Computed values

## HfZrTa2Si2 (I4mm)
TM results
E$_{f}$: -0.78 eV atom⁻¹

## Hf2ZrTiO8 (Cmm2)
PBEsol results
static dielectric constant ε$_{0}$: 65.2

## ordered Hf$_{0.25}$Zr$_{0.75}$Ag$_{2}$ (Immm), lattice fixed to that of HfZr$_{3}$Pd$_{8}$
r2SCAN results
density of states N(E) averaged over approximately E$_{F}$ ± 0.4 eV: 0.448 states/eV per atom

## ordered Cd$_{0.75}$Hg$_{0.25}$Se$_{0.5}$S$_{0.25}$Te$_{0.25}$ (Cm)
r²SCAN+D3(BJ)-ATM results
E$_{f}$: -0.58 eV atom⁻¹

## tantalum vanadium tungsten carbide (Ta$_{3}$VW$_{2}$C$_{3}$) (P3m1)
r²SCAN+rVV10 results
E$_{f}$: -0.44 eV atom⁻¹

## c-BN, under uniaxial strain of +1.2% in the [001] direction
optB88-vdW results
mean atomic volume: 6.0 Å3/atom
observed: unstrained BN (F-43m): volume = 5.91 Å³/atom (diffraction)

## CaHfO$_{6}$Sb$_{2}$ (R3)
PBEsol results
lowest Γ-point phonon frequency excluding acoustic modes (imaginary reported as negative): 60.49 1/cm
mean clamped-ion dielectric constant: 4.438
n$_{∞}$ (orientational average): 2.107

## intermetallic ZrHfRu (I4mm)
AM05 results
density of states N(E) averaged over approximately E$_{F}$ ± 0.2 eV: 1.024 states/eV per atom
mean Fermi speed: 3.063 10⁵ m/s
unscreened plasma energy averaged over polarisation directions: 4.398 eV
free-carrier plasma energy in the ab plane: 4.912 eV
free-carrier plasma energy in the c direction: 3.127 eV
ρ × λ (directional average): 9.777 10⁻¹⁶ Ω m²

## barium calcium zinc telluride (BaCaZnTe$_{3}$) (Cmcm), [001], [100] shear strain component = +4.5%
r2SCAN results
E$_{strain}$: 4.247 meV per atom
τ$_{shear}$: 0.895 GPa

## HfSnSe2Te2 (C2/m), +2% biaxial strain in the (100) plane, other dimensions held
rVV10 results
avg. NN distance r$_{NN}$: 2.858 Å
shortest Sn–X distance (X in the first shell): 2.956 Å
distance from Sn to its farthest first-shell neighbor: 3.054 Å

## chromium platinum sulfide (CrPtS$_{2}$) (R-3m)
LDA results
magnetic moment per atom: 0.13 μ_B/atom

## In$_{6}$SSe$_{2}$Te$_{3}$ (P1)
PBEsol+D3 results
effective mass of electrons: 0.18 m_e

## AsBaBrMg (P4/nmm)
LDA results
computed band gap: 1.13 eV

## ordered LiIn$_{0.5}$Al$_{0.5}$Se$_{0.5}$S$_{1.5}$ (P1), (001)-plane biaxial strain: -0.8%
HSE06 results
lowest Γ-point phonon frequency excluding acoustic modes (imaginary reported as negative): 90.34 1/cm

## cadmium aluminum oxide (CdAl$_{4}$O$_{7}$) (C2/c)
r²SCAN+D4 results
static dielectric constant ε$_{0}$: 9.8

## YB2 (I4/mmm)
HSE06 results
lowest Γ-point phonon frequency excluding acoustic modes (imaginary reported as negative): 155.0 1/cm

## hafnium platinum selenide (HfPt$_{2}$Se$_{6}$) (P-3m1), under 8 GPa
rVV10 results
density of states N(E) averaged over approximately E$_{F}$ ± 0.2 eV: 0.156 states/eV per atom

## cesium palladium hydride (CsPd$_{2}$H) (Fd-3m)
PBEsol results
remark: doubtful
static dielectric constant ε$_{0}$: 13.7

## ordered Mg$_{0.8}$Zn$_{0.2}$S (I-4m2)
HSE06 results
effective mass of electrons: 0.25 m_e

## lithium sulfide (LiS$_{2}$) (P2$_{1}$/c)
LDA results
computed band gap: 0.47 eV

## Au7Pt (Fm-3m)
PBEsol results
computed band gap: 0.00 eV

## Zr3Ir6Fe2Co (C2/m)
HSE06 results
remark: doubtful: the cell isn't fully relaxed
mean atomic volume: 15.4 Å3/atom

## Mg$_{4}$S$_{4}$SnTe (R3m)
TASK results
computed minimum vertical band gap: 2.971 eV

## ordered GeS$_{0.4}$Se$_{0.6}$ (I4/mmm)
r2SCAN results
mean atomic volume: 21.2 Å3/atom